Calculated properties

Q: What does PET-MAD-S 1.6 (machine-learned potential) give for RbLi2F3 (space group No. 139)?
A: The lowest zone-center optical phonon frequency (negative if imaginary) is 114.0 1/cm.

Task: estimate the HSE06 result for Zn2SnSiP4 (space group No. 82).
Answer: unit-cell edge length a 5.533 Å, unit-cell parameter c 10.91 Å, calculated density 3.990 g/cm^3, ⟨d_NN⟩ 2.325 Å and mean interatomic distance between phosphorus and its 4 nearest neighbouring atoms 2.388 Å

Task: estimate the r2SCAN result for RuCu3Ni2 (space group No. 156).
Answer: magnetic moment 0.34 μB/atom

Q: What does PET-OMat-S (machine-learned potential) give for Ta2TiGeSi5 (space group C2)?
A: The cell volume per atom is 14.8 Å³ per atom.

Q: What does LDA give for Nb2Ta (space group No. 12) (+1% uniaxial deformation along [100])?
A: The cell volume per atom is 17.2 Å³ per atom.

Task: estimate the rMS-RPBEl result for W3Si2 (space group No. 127).
Answer: E_form 0.05 eV per atom

Task: estimate the PBEsol+DMFT result for GeNbSi2C3Sn (space group No. 8).
Answer: calculated band gap E_g 0.00 eV

Task: estimate the PBEsol+U result for Eu2FeH6 (space group No. 225) (+1% (001) biaxial strain) (remark: without LO-TO splitting).
Answer: maximum zone-center phonon frequency (no LO-TO splitting) 1657 1/cm

Task: estimate the PBEsol result for RbCdIrH6 (space group No. 216) (remark: without LO-TO splitting).
Answer: maximum zone-center phonon frequency (no LO-TO splitting) 2014 1/cm

Task: estimate the HISS result for SnGe2O6 (space group No. 46).
Answer: calculated smallest valence-to-conduction band gap at the same k-point 5.475 eV and directional harmonic mean hole mass ⟨1/m_h*⟩⁻¹ 4.136 m_0

Q: What does PBEsol give for Na2Se (space group Fdd2)?
A: The cell volume per atom is 24.9 Å³ per atom.
Experimentally, Na2Se (Fm-3m) has a volume of 26.31 Å³/atom (diffraction).

Q: What does r2SCAN give for ordered GeTe0.25Se1.75 (space group No. 156)?
A: The E_form is -0.11 eV per atom.